Within r²SCAN, rhombohedral LaNi2Si (#166) is found to have a mean ε2 of the transitions between bands from 800 to 2500 nm of 26.1, a mean absorption of a small sphere in water from 700 to 1350 nm of 5.3 μm² per μm³ and a mean absorption of a small sphere in water from 400 to 700 nm of 21.0 μm² per μm³.

monoclinic Cu2ZnGeTe2S2 (#5) was studied in r2SCAN+rVV10, where its lattice thermal conductivity in its best direction at 300 K by the Boltzmann equation in r2SCAN equals 7.19 W/(m K).

Cu2GaAlTe4 (I-4) was studied in HSE06, where its volume equals 27.7 Å³ per atom.

Within r2SCAN+rVV10, monoclinic Na2Mg3F8 (#12) is found to have a net moment of 0.00 μB per atom.

LuRhO3 (Pnma) was studied in r²SCAN, where its shear modulus equals 77 GPa and its Young's modulus equals 206 GPa.

Cu3Au-type Zr3In was studied in r2SCAN+rVV10, where its volume equals 22.0 Å³ per atom. Experimentally, it has a volume of 22.18 Å³/atom (diffraction).

monoclinic K2PbIn2O6 (#12) was studied in strained cells' stresses (r2SCAN), where its longitudinal modulus, as AMSET was given it equals 125 GPa.

Within r²SCAN, trigonal HfNbInC (#164) is found to have a density of 9.92 g/cm³, an energy above competing phases of 13 meV/atom, a cohesive energy of 6.37 eV/atom and a states at Fermi level of 0.26 per eV per atom.

The (301) surface of Ca2SnGe2 (P4/mbm) was studied in r²SCAN, where its surface energy equals 0.70 J/m².

cubic ordered In0.75Ga0.25Bi (#215) was studied in r2SCAN+rVV10, where its volume equals 32.3 Å³ per atom.

a (100)-oriented NaCl-type PaAs surface was studied in r²SCAN, where its surface energy equals 1.11 J/m².

Within r²SCAN, cubic Cs2LiIr(CN)6 (#225) is found to have a highest vibration at Γ, without the longitudinal shift of 2242 cm⁻¹.

Within r²SCAN, a (104)-oriented tetragonal Ta5Mn3 surface (#123) (no spin) is found to have a surface energy of 2.99 J/m².

Within strained cells' levels (r2SCAN, without spin-orbit coupling), orthorhombic NbI2Br2 (#71) is found to have a holes' deformation potential of 1.0 eV.

Within r²SCAN, orthorhombic CsPO2F2 (#62) is found to have a net moment of 0.00 μB per atom.

The (210) surface of Ca2BN2F (Pnma) was studied in r²SCAN, where its ionization potential equals 4.34 eV.